Calculated properties

1. c-boron nitride, [001] axis strained by +2%, remaining dimensions unchanged: HSE06 hybrid DFT computed smallest direct gap 10.30 eV [experiment: BN (hexagonal (layered), P63/mmc): smallest direct gap 6.42 eV (film, 300 K, photocurrent excitation spectroscopy)]
2. L21 TiFe2Ge: r2SCAN meta-GGA computed smallest direct gap 0.560 eV
3. CuAuSn (I4/mmm), +0.5% biaxial strain in the (001) plane: GGA-PBEsol volume 17.8 Å³/atom
4. tetragonal V3W2 (I4/mmm, No. 139): GGA-PBEsol density of states within about 0.2 eV of the Fermi level 1.022 states/eV per atom, shear modulus (Hill average) 50.85 GPa, Young's modulus (Hill average) 142.7 GPa, elastic constant C11 363.6 GPa, elastic constant C12 180.2 GPa, elastic constant C13 189.6 GPa
5. Sc4TiVNi6 (C2/m), on the lattice of Sc4TiVPd6: r2SCAN meta-GGA mean distance to the nearest neighbour 2.563 Å, mean distance from the Ni site to its first shell of neighbours 2.944 Å
6. tetragonal MgZrCu (P4/nmm, No. 129): AM05 volume 18.1 Å³/atom
7. NaLi2Sb (R3m): B3PW91 computed smallest direct gap 1.540 eV
8. monoclinic AgZnInS3 (Cm, No. 8): HSE06 hybrid DFT computed smallest direct gap 1.551 eV
9. tetragonal ScNbMoGa (P4mm, No. 99), (110) plane strained biaxially by +0.5%: PET-OMat-S (machine-learned potential) volume 17.9 Å³/atom
10. monoclinic Ga4N2PSb (Cm, No. 8): r2SCAN meta-GGA density 5.051 g/cm³, mean distance to the nearest neighbour 2.063 Å, lattice constant a 12.22 Å, lattice constant b 3.439 Å, lattice constant c 7.320 Å, β of the conventional cell 100.7 °
11. trigonal CsScCdBr6 (P312, No. 149), in the CsScCdCl6 lattice: HSE06 hybrid DFT computed smallest direct gap 4.391 eV
12. tetragonal Zr3MoRh2 (P4/mmm, No. 123): PET-OMat-S (machine-learned potential) (remark: without LO-TO splitting) highest zone-center phonon 222 cm-1
13. LiYS2 (R3m): r2SCAN meta-GGA volume 21.4 Å³/atom
14. BaSr5SSe3Te2 (Cm): HSE06 hybrid DFT volume 33.4 Å³/atom
15. Na2PbSnCl6 (R3), -1% uniaxial strain along [0001]: r2SCAN meta-GGA volume 28.5 Å³/atom
16. Lu3Pd6Ag2Au (C2/m): r2SCAN+SOC density of states within about 0.4 eV of the Fermi level 0.295 states/eV per atom, energy of mixing from LuPd2Ag and LuPd2Au in the P4/mmm structure -1.009 meV/atom